Relaxed structures from a DFT study of InGaZnO4 (R3m) with Tl on 11.1% of the Zn sites (1.4×10²¹ cm⁻³); crystal with Ga and Zn in separate layers, periodic array of neutral dopants, at the undoped r2SCAN lattice

They can include metastable forms, forms that only their symmetry keeps from distorting, and reference structures, such as a clean host or a free molecule. Many lattices were held, and may come from another functional.

A doped cell (9 Ga, 9 In, 36 O, 1 Tl and 8 Zn atoms), relaxed in r2SCAN on the undoped crystal's lattice:
63
Lattice="-4.966 8.6013 0 9.932 0 0 4.966 -0.9557 -8.5883" pbc="T T T"
Zn 9.932 1.903 -8.572
O 4.966 0.964 -8.041
O 8.272 0.957 -8.027
O 11.592 0.957 -8.027
O 3.149 3.734 -7.982
O 6.783 3.734 -7.982
O 9.932 3.829 -8.028
O 1.656 6.683 -8.032
O 8.276 6.683 -8.032
O 4.966 6.862 -7.986
Ga 4.966 0.96 -6.061
Ga 8.276 0.954 -6.052
Ga 11.588 0.954 -6.052
O 3.313 1.895 -6.052
O 6.619 1.895 -6.052
O 9.932 1.9 -6.11
Ga 9.932 3.813 -6.072
O 4.966 4.779 -6.144
Ga 1.659 6.697 -6.066
Ga 8.273 6.697 -6.066
O 0 7.653 -6.081
O 3.306 7.653 -6.061
O 6.626 7.653 -6.061
Ga 3.289 3.801 -6.027
Ga 6.643 3.801 -6.027
O 1.65 4.786 -6.016
O 8.282 4.786 -6.016
Ga 4.966 6.722 -6.014
O 1.649 0.961 -4.098
O 4.966 0.981 -4.105
O 8.283 0.961 -4.098
O 0 3.772 -4.135
O 3.356 3.813 -4.106
O 6.576 3.813 -4.106
O -1.676 6.717 -4.128
O 1.676 6.717 -4.128
O 4.966 6.672 -4.091
In 1.678 4.765 -3.151
In 8.254 4.765 -3.151
In 0 7.678 -3.118
In 3.311 1.907 -3.021
In 6.621 1.907 -3.021
In 9.932 1.906 -3.023
In 4.966 4.777 -2.984
In 3.31 7.651 -3.036
In 6.621 7.651 -3.036
O 0 5.726 -2.193
O 3.319 -0.01 -1.982
O 6.613 -0.01 -1.982
O 9.932 -0.007 -1.965
O 1.657 2.89 -1.995
O 4.966 2.862 -1.953
O 8.275 2.89 -1.995
O 3.287 5.732 -1.992
O 6.645 5.732 -1.992
Tl 0 5.73 -0.057
Zn 0 0.002 -0.001
Zn 3.274 0.039 -0.025
Zn 6.658 0.039 -0.025
Zn 1.672 2.816 -0.039
Zn 8.26 2.816 -0.039
Zn 3.36 5.75 -0.04
Zn 6.572 5.75 -0.04
